Simulation summary

| crystal | symmetry | case | functional | volume per atom [Å^3/atom] | measured |
|---|---|---|---|---|---|
| HfZrNb2Si4 | Pmm2, no. 25 | - | DFT (r2SCAN) | 17.0 | - |
| In5P4Sb | R3m, no. 160 | +2% biaxial strain in the (11-20) plane | GFN1-xTB (tight binding) | 28.4 | - |
| Ga6P5As | Pmm2, no. 25 | -0.8% biaxial strain in the (100) plane | MACE-MPA-0 (machine-learned potential) | 21.1 | - |
| K2AgVSe4 | Fddd | -1% biaxial strain in the (001) plane | SevenNet-0 (machine-learned potential) | 30.2 | unstrained K2AgVSe4 (Fddd): volume 28.67 Å³/atom (diffraction) |
| CaZn2Sb2 | P-3m1, no. 164 | - | DFT-PBE | 26.2 | volume 25.50 Å³/atom (diffraction) |
| LaPd | Cmcm, no. 63 | - | PET-OMat-S (machine-learned potential) | 25.9 | - |
| Sr2ZrSnO6 | I4/m, no. 87 | -2% biaxial strain in the (110) plane | PET-OMat-S (machine-learned potential) | 13.6 | - |
| TiVGe2Si2 | F222, no. 22 | - | PET-MAD-S 1.6 (machine-learned potential) | 14.1 | - |
| GaAl2P3 | P3m1, no. 156 | - | GFN1-xTB (tight binding) | 21.8 | - |
| Cd5S3SeTe | Imm2 | - | PET-MAD-S 1.6 (machine-learned potential) | 27.8 | - |
| RbScRu2O6 | I-42m, no. 121 | - | MACE-MPA-0 (machine-learned potential) | 12.0 | - |
| In2GaNAs2 | Imm2, no. 44 | - | DFT-PBEsol | 21.5 | - |